Task: estimate the hybrid DFT (HSE06) result for tetragonal VTeI (I-4m2, No. 119).
Answer: calculated smallest valence-to-conduction band separation at the same k-point 1.18 eV

Task: estimate the G0W0 from r2SCAN result for hexagonal Pt₂B (P6₃/mmc, No. 194).
Answer: excited-electron lifetime at 2 eV from one-shot GW 8.6 fs, hot-electron inelastic mean free path at 2 eV calculated with G0W0 6.9 nm, hot-electron inelastic mean free path at 5 eV calculated with G0W0 1.74 nm, hot-hole lifetime at 2 eV (G0W0) 5.1 fs and inelastic mean free path (IMFP) of 2 eV holes from G₀W₀ 2.3 nm

Task: estimate the hybrid DFT (HSE06) result for monoclinic Dy₂MgTiO₆ (P2₁/c, No. 14) (remark: 4f levels left out).
Answer: calculated smallest valence-to-conduction band separation at the same k-point 5.14 eV and calculated SOC-corrected band gap 4.97 eV

Q: What does DFT (r2SCAN) give for tetragonal BaAg₂SiS₄ (I-42m, No. 121)?
A: The calculated energy gap is 1.42 eV.
In the lab, BaAg2SiS4 (I-42m) shows a band gap of 2.32 eV (powder, diffuse reflectance).